Simulation summary

Crystal & Symmetry & Case & experiment & Method & Result \\
\hline
ordered WS$_{1.25}$Se$_{0.75}$ & Pm & Pm chemical order, 46% hetero-pairs & - & PBE+D3(BJ) & V/N 18.3 Å3/atom \\
antiferrodistortive strontium titanium oxide & - & uniaxial strain ε = +3% along [001] & unstrained SrTiO3 (I4/mcm): band gap 3.2 eV (single crystal, 4.2 K, spectroscopic ellipsometry) & r2SCAN & calculated minimum direct energy gap 2.394 eV \\